First-principles data

Formula	Space group	Case	Theory	Remark	Computed band gap [eV]	experiment
Mn1 O8 Rh2 W1	#65	(100) in-plane biaxial strain of -3.6%	DFT-r2SCAN	-	0.0	-
Hf1 S1 Te5 Zr2	#8	(001) in-plane biaxial strain of +0.5%	HSE06+D3(BJ)	-	0.0	-
Ca2Fe2N3	C2/m	-2.4% uniaxial strain along [010], other dimensions held	DFT-r2SCAN	-	0.0	-
CdAsP	C2	at 0.5 GPa	DFT-HSE06	-	0.0	-
Cu2 O4 Y1	#88	(001) in-plane biaxial strain of +3%, no out-of-plane cell relaxation	vdW-DF2	-	0.0	-
Hf1 S6 Sn1 Ti1	#148	R-3 chemical order, 0% hetero-pairs	r²SCAN+D3(BJ)	-	0.5	-
Ag1 Cu1 Mn4 Pt2	#21	-	AM05	-	0.0	-
YScInN3	Imm2	-	DFT-HSE06	-	2.3	-
WPd7	I4/mmm	at 1.5 GPa	TM	-	0.0	-
Br3 C2 N1	#14	P = 1.5 GPa	r²SCAN+D3(BJ)	-	3.4	-
Co1 Pd1	#123	-	DFT (LDA)	-	0.0	Pd0.5Co0.5 (alloy): band gap = 0 eV (metallic, no gap)
Ag7 Al1	#139	-	DFT-HSE06	-	0.0	-
Cu1 Fe1 Ni6	#123	-	DFT-HSE06	-	0.0	-
BaPbTi2O6	Amm2	+2.4% uniaxial strain along [010]	HSE03	-	3.5	-
Ni6SiGe	R-3m	+1% uniaxial strain along [0001]	DFT-r2SCAN	-	0.0	-
2H-MoTe2	-	+6.75% [1-100]/[0001] shear strain	DFT-HSE06	-	1.2	unstrained MoTe2 (2H, P63/mmc): band gap = 1.0 eV
Ca1 Ni1 O3 Pt3 S5	#8	-	HISS	not the ground state	1.9	-
Pt1 S10 Sn2 V2	#164	-	sX-LDA	-	0.0	-
Fe4 Mn2 Ni5 Pd1	#25	-	DFT-PBEsol	-	0.0	-
C2H6Mg	#14	-	evGW0@r²SCAN	-	4.9	-
Ru2NiAl3	P4/mmm	-	WC	-	0.0	-
Bi2 Ge1 S2 Te2	#25	P = 1 GPa	DFT-HSE06	doubtful: the gap is so narrow that the bands may be crossed or inverted	0.1	-
As1 Pd1 Ru1	#216	keeping the RuPdP lattice	DFT (LDA)	-	0.0	-
Ge1 Ni1 Zr1	#129	-	DFT-HSE06	-	0.0	-
As1 La1 Se1 Sr1	#160	-	TPSSh	-	1.3	-
Cd2 S5 Te1 Zn4	#143	(0001) in-plane biaxial strain of -1.5%	GW (G0W0@HSE06)	-	3.1	-
Ag3 Au4 Mn2	#12	-	DFT (LDA)	-	0.0	-
monoclinic FeNbO4	P2/c	+2% biaxial strain in the (001) plane, other dimensions held	mBJ	-	2.0	unstrained FeNbO4 (monoclinic, P2/c): optical gap = 2.04 eV (powder, diffuse reflectance)
As3 Mo2	#12	uniaxial strain ε = -2% along [001]	DFT-HSE06	-	0.0	-
ordered W0.75Mo0.25O3	#107	-	PBE0	-	2.2	-
MgTe	F-43m	-4.5% uniaxial strain along [111]	DFT-HSE06	-	3.1	unstrained MgTe (F-43m): band gap = 3.6 eV
Ag12 Bi1 In3	#229	uniaxial strain ε = -1.2% along [001]	DFT-r2SCAN	-	0.0	-